Al4Si2SeS in I-42m
functional: PET-OMAD-S (machine-learned potential)
volume: 22.5 Å³/atom

CdSe in P63/mmc
functional: PBEsol
volume: 22.7 Å³/atom
experiment: CdSe (P63mc): volume 28.05 Å³/atom (diffraction)

CuNbO3 in C2/m
functional: r2SCAN
volume: 13.7 Å³/atom
experiment: volume 13.54 Å³/atom (diffraction)

Rb2CaSn2Se4 in C2/m
functional: r2SCAN
volume: 32.2 Å³/atom

NbWMoTe6 in P3m1
functional: vdW-DF3-opt1
volume: 25.5 Å³/atom

TaWMo2S8 in Cm, -2.4% (100) biaxial strain
functional: r²SCAN+D3(BJ)
volume: 17.5 Å³/atom

K4Ag3AuZr2S8 in C2, -0.8% [001] uniaxial strain
functional: PBEsol
volume: 25.2 Å³/atom

CuAgC8As6 in Cm
functional: rev-vdW-DF2
volume: 15.3 Å³/atom

Mo2IrAg2Pt3 in Pmm2, -1% [001] uniaxial strain
functional: r2SCAN
volume: 15.4 Å³/atom

X2-Y2SiO5 in C2/c, +1% biaxial strain in the (010) plane
functional: r2SCAN
volume: 13.6 Å³/atom
experiment: unstrained Y2SiO5 (C2/c): volume 13.32 Å³/atom (diffraction)

Zr6FeBi2 in P-62m
functional: r²SCAN-L
volume: 22.1 Å³/atom

LiHf2Cl6 in P-31m, at p = 1.5 GPa
functional: PET-OMat-S (machine-learned potential)
volume: 21.1 Å³/atom

Li2RuO3 in Immm
functional: PBEsol
remark: doubtful
volume: 8.5 Å³/atom

BaZrF6 in Fm-3m, -2.25% (110) biaxial strain
functional: PBEsol
volume: 23.5 Å³/atom
experiment: unstrained BaZrF6 (Cmme): volume 15.02 Å³/atom (293 K, diffraction)

Co2NiCu2Al5 in Cm
functional: r2SCAN
volume: 13.0 Å³/atom

vacancy-ordered double perovskite Cs2TeI6
functional: MS-PBEl
volume: 53.0 Å³/atom

Gd2BiO2 in I4/mmm, -2% (001) biaxial strain
functional: r2SCAN
volume: 20.3 Å³/atom

AlS2 in P-1
functional: BEEF-vdW
volume: 25.2 Å³/atom

URu2Si2 in I4/mmm
functional: HISS
remark: not the ground state
volume: 16.3 Å³/atom
experiment: volume 16.32 Å³/atom (diffraction)

scheelite-type YVO4, -3% [001] uniaxial strain
functional: r2SCAN
volume: 11.7 Å³/atom
experiment: unstrained YVO4 (I41/amd): volume 13.28 Å³/atom (diffraction)

Hf2Cr3Fe in R-3m
functional: PBEsol
volume: 14.0 Å³/atom

HfRh2P2 in P-3m1
functional: PBEsol
volume: 15.2 Å³/atom

Ni7Al2 in P-3m1
functional: PBEsol
volume: 10.9 Å³/atom

Ni8CuAu3 in P-6m2, at p = 1.5 GPa
functional: PBEsol
volume: 12.3 Å³/atom

WMo3N4 in C2/m, +1% uniaxial strain along [001]
functional: SevenNet-0 (machine-learned potential)
volume: 10.3 Å³/atom

Pb2GeHgTe4 in Cmmm
functional: PBEsol
volume: 30.1 Å³/atom

Sn3S4Te2 in P3m1, +1% (0001) biaxial strain
functional: rev-vdW-DF2
volume: 26.1 Å³/atom

PbCd2ZnSe4 in P1
functional: r2SCAN
volume: 27.0 Å³/atom

MoSn3S4Se4 in P3m1
functional: r²SCAN+rVV10
volume: 23.5 Å³/atom

Li2SiO3 in Cmc21
functional: SevenNet-0+D3(BJ) (machine-learned potential)
volume: 9.8 Å³/atom
experiment: volume 9.83 Å³/atom (298 K, diffraction)

BaMnOsO6 in P312, ferromagnetic alignment
functional: PBEsol
volume: 14.1 Å³/atom

Sc4CSeS2 in Cccm
functional: PET-OMAD-S (machine-learned potential)
volume: 16.7 Å³/atom